DFT results

HSE run on Br1 F5 Pb2 Sn1 in P4mm, tetragonal finished: theoretical E_gap = 3.65 eV
r2SCAN+rVV10 run on gamma-copper monoiodide finished: average volume per atom = 26.7 Å^3/atom; vs measured: volume = 29.08 Å³/atom (diffraction)
GGA-PBEsol run on P2 V1 W1 in P6_3/mmc, hexagonal, wavelength: 633, thickness: 10 finished: solar absorption efficiency of a flat surface = 46 %, VLT of a 10 nm film = 27 %, spectral bandwidth of optical hyperbolicity = 0.00 eV
r²SCAN run on Au1 Mg1 O2 in R-3m, rhombohedral (remark: the magnetic order is undecided) finished: largest atomic magnetic moment = 0.12 Bohr magnetons, magnetic polarization J = 0.08 T, abs((N_↑ − N_↓)/(N_↑ + N_↓)) at E_F = 35 %, E(lowest non-FM order) − E(FM) = 1 meV per magnetic atom
r2SCAN+rVV10 run on BaSrPb in Pmc21 finished: density ρ = 5.83 g/cm³, atomization energy per atom = 3.15 eV/atom
r²SCAN run on titanium(III) phosphide (TiP) in P6_3/mmc, hexagonal finished: ΔE_f = -1.31 eV/atom; vs measured: formation enthalpy = -283 kJ/mol (hexagonal, 298 K)
r²SCAN run on Cu1 Hf1 Li1 S1 Se2 in Cmcm, orthorhombic finished: max(⟨m_e*⟩, ⟨m_h*⟩) = 0.59 m_e
r²SCAN run on BaCu2As2 in I4/mmm, wavelength: 633, thickness: 10 finished: plasma energy (minimum over polarisation directions) = 3.35 eV, ω_p,mid/ω_p,max (principal values) = 1, reflectance at 633 nm = 42 %, plasmonic quality factor −ε_1/ε_2 at 633 nm = 0.02, color coordinate L* = 71, redness (a*) = -4
r²SCAN run on Br1 I1 Te2 in C2/m, monoclinic finished: electron effective mass = 0.31 m_e
r²SCAN run on Ca1 Ge1 Sr1 in Pnma, orthorhombic finished: ΔE_f = -0.73 eV/atom
r²SCAN run on Ge1 Rh3 in Pm-3m, cubic finished: density ρ = 11.44 g/cm³, energy above the convex hull of competing phases = 148 meV per atom, atomization energy per atom = 5.25 eV/atom, D(E_F) = 1.18 per eV per atom
r²SCAN run on C1 F1 K1 Mg1 O3 in P-6, hexagonal finished: density ρ = 2.61 g/cm³, energy above the convex hull of competing phases = 16 meV per atom, atomization energy per atom = 5.24 eV/atom
r2SCAN+rVV10 run on Au4 Ba5 Te3 in P-3m1, trigonal finished: ΔE_f = -1.42 eV/atom
Boltzmann equation in PET-MAD (on a structure that the potential relaxed and DFT didn't) run on post-perovskite sodium trifluorozincate, temperature: 300 finished: mean free path above which phonons carry half of the heat at 300 K (Boltzmann transport, machine-learned potential) = 4.9 nm
GGA-PBEsol run on As3 K1 Ni3 O1 Y1 in P4/nmm, tetragonal finished: intermediate-to-minimum plasma frequency ratio = 13.1
an optimally tuned hybrid (PBE-based) run on RbKTeSe2 in Cm finished: tuned fraction of short-range exact exchange = 30.8 %, WF spread Ω for the orbital used to tune the hybrid = 2.31 Å²